Calculated properties

## Sr2PtNiO6 [R-3], neutral Sr vacancy, 40-atom cell, from the pure elements
DFT (LDA) results
remark: doubtful: it includes the strain energy of another functional's geometry
defect formation energy: 8.62 eV

## Sc6C2Bi3 [I4/mmm]
DFT-PBEsol results
elastic constant C<sub>33</sub>: 130.7 GPa
elastic constant C<sub>44</sub>: 29.03 GPa
polycrystalline Poisson's ratio ν (Hill average): 0.265
speed of sound (longitudinal, polycrystalline): 4.547 km/s
S-wave velocity of the polycrystalline material: 2.572 km/s
θ<sub>D</sub> from the mean sound velocity: 307.9 K

## ScO2 [C2/m], (010) surface, 10.1 Å film
DFT-HSE06 results
calculated lowest direct bandgap: 4.319 eV

## YScAs (yttrium scandium arsenide) [P4/nmm, #129], (101) surface, 7.2 Å thick film
DFT-r2SCAN results
γ<sub>surf</sub>: 1.58 J m-2

## NiIn<sub>3</sub> intermetallic [P4<sub>2</sub>/mnm, #136], (100) surface, 6.8 Å thick film
DFT-HSE06 results
density of states within about 0.2 eV of the Fermi energy: 0.541 states/eV per atom

## ScTiAl<sub>6</sub> intermetallic [P4/mmm, #123], neutral Sc on the Al site (Sc<sub>Al</sub>) (next to 8 Al and 4 Ti), 32-atom supercell
DFT-r2SCAN results
average displacement of first-nearest-neighbor atoms away from the defect site: 0.042 Å
largest host-atom relaxation distance: 0.090 Å

## NbPt6Ni2 [C2/m], (100) surface, 5.5 Å film
DFT-r2SCAN results
γ<sub>surf</sub>: 1.87 J m-2

## Ca<sub>8</sub>Rh intermetallic [Fm-3m, #225]
DFT-HSE06 results
remark: doubtful
density of states within about 0.2 eV of the Fermi energy: 0.607 states/eV per atom

## Mg2La3Ga9 [C2/m], neutral La-on-Ga antisite (12-fold site), 28-atom cell, from the pure elements
DFT-PBEsol results
defect formation energy: 1.20 eV

## Cd<sub>2</sub>ZnSe<sub>3</sub> (cadmium zinc selenide) [P31m, #157], (10-10) surface, 6.3 Å thick film
DFT-HSE06 results
calculated lowest direct bandgap: 2.885 eV
measured: bulk Cd2ZnSe3 (alloy, P63mc): band gap = 1.99 eV (295 K, photoluminescence)

## SrPd2GaSn [P4/nmm], (100) surface, 4.6 Å film
DFT-r2SCAN results
electron work function: 3.46 eV

## Tl2SnTe5 [Fmmm], Sb substituting for Te (4-fold site), 1 in 20
DFT-r2SCAN results
unit-cell edge length a: 12.03 Å
b-axis lattice constant: 12.10 Å
cell parameter along the c axis: 15.27 Å
⟨d⟩ from the doped site to its 4 NNs: 3.018 Å
relative change in volume per atom: 0.038 %